First-principles data

1. CdGe2SiTe5 (P3m1), -0.8% biaxial strain in the (0001) plane: r2SCAN+rVV10 density of electronic states g(E) within roughly 0.2 eV on either side of the Fermi level 0.530 states/eV per atom
2. Ti2IrNi (Fm-3m): revPBE calculated band gap 0.0 eV
3. Cs$_3$ErBr$_6$ (Fm$\bar{3}$m, #225): SevenNet-l3i5 (machine-learned potential) heat of formation -1.9 eV per atom
4. HfSi$_4$CGe$_4$ (R3m, #160): LDA+SOC (remark: doubtful: it includes the strain energy of another functional's geometry) heat of formation 0.3 eV per atom
5. ordered Sc$_{0.5}$Ga$_{0.5}$N (R$\bar{3}$m, #166): PW91 calculated band gap 1.4 eV
6. InAlPAs (P3m1, #156): r2SCAN meta-GGA incompressibility 72 GPa
7. ordered InSe$_{0.5}$S$_{0.5}$ (P3m1, #156), under 4.5 GPa pressure: rev-vdW-DF2 hole effective mass (harmonic mean over directions) 0.280 m_0
8. rock salt tin(II) selenide (Fm$\bar{3}$m, #225): DFT-LDA volume 26 Å^3/atom; vs experiment: volume 27.27 Å³/atom (diffraction)
9. GaAl$_2$P$_3$ (Cc, #9), +3.6% biaxial strain parallel to (010): GLLB-SC hole effective mass (harmonic mean over directions) 0.336 m_0
10. TiS (P63/mmc), +2.25% biaxial strain in the (0001) plane, other dimensions held: r2SCAN meta-GGA calculated band gap 0.0 eV
11. ordered Ge$_{0.875}$Sn$_{0.125}$ (P3m1, #156): DFT (PBEsol) mass per unit volume 5.349 g/cc, average nearest-neighbour interatomic distance 2.484 angstrom, a 4.093 angstrom, c 26.84 angstrom, average Sn-site bond length (4 nearest neighbors) 2.590 angstrom
12. cubic argentous oxide (Pn$\bar{3}$m, #224), strained +2.4% in shear between [001] and [110]: DFT (PBEsol) average nearest-neighbour interatomic distance 2.038 angstrom, d$_{min}$(Ag–first shell) 2.037 angstrom, maximum first-shell Ag–neighbour separation r$_{max}$ 2.040 angstrom
13. indium monoantimonide (Pmmn, #59): revPBE+D3(BJ) volume 27 Å^3/atom; vs experiment: InSb (F-43m): volume 34.12 Å³/atom (diffraction)
14. perovskite SrTaNO$_2$ (I4/mcm, #140), +4.5% biaxial strain in (100), no Poisson relaxation: HSE06+D3(BJ) calculated E$_g$^dir 1.851 eV; vs experiment: unstrained SrTaNO2 (tetragonal perovskite, I4/mcm): band gap 2.1 eV (powder, diffuse reflectance)
15. 2H-chromium diselenide, -2% biaxial strain parallel to (0001): rev-vdW-DF2 ΔE vs. the undeformed cell 10.14 meV atom⁻¹, average in-plane stress (σ$_{xx}$ + σ$_{yy}$)/2 (tensile > 0) -4.402 GPa
16. Cs2AgInF6 (Fm-3m), on the lattice of Cs2NaInF6: MACE-MPA-0 (machine-learned potential) polycrystalline P-wave velocity 3.759 km s⁻¹, S-wave velocity of the polycrystalline material 1.701 km s⁻¹, elastic-constant Debye temperature T$_D$ 215.6 K
17. CrS2 (P-3m1): HSEsol calculated band gap 0.0 eV
18. Ga$_2$AlN$_3$ (Immm, #71), +1% [001] uniaxial strain: DFT-LDA CBM effective mass 0.29 m_0
19. HfWS$_2$Se$_2$, ultrathin sheet, cell parameters taken from HfZrS$_2$Se$_2$: DFT (PBE) density of electronic states g(E) within roughly 0.2 eV on either side of the Fermi level 0.760 states/eV per atom
20. MgAg (Pm$\bar{3}$m, #221), cell parameters taken from YAg: optB88-vdW density of electronic states g(E) within roughly 0.2 eV on either side of the Fermi level 0.330 states/eV per atom, mean Fermi velocity ⟨v$_F$⟩ 13.28 10⁵ m/s
21. TiSiN2O (Cc): DFT (PBEsol) (remark: doubtful) hole effective mass (harmonic mean over directions) 2.115 m_0
22. Sr2HfPbO6 (Fm-3m): SevenNet-l3i5 (machine-learned potential) isotropic shear modulus μ (Hill approximation) 66.50 GPa, Hill-averaged Young's modulus 170.9 GPa, elastic stiffness constant C$_{11}$ 238.6 GPa, elastic stiffness constant C$_{12}$ 79.07 GPa, elastic stiffness constant C$_{44}$ 58.89 GPa, Voigt-Reuss-Hill Poisson ratio ν$_{VRH}$ 0.285
23. Sr$_4$VRe$_2$O$_{12}$ (R$\bar{3}$, #148): PBE+U volume 13 Å^3/atom
24. strontium digallide (P6/mmm, #191): DFT (PBEsol) heat of formation -0.5 eV per atom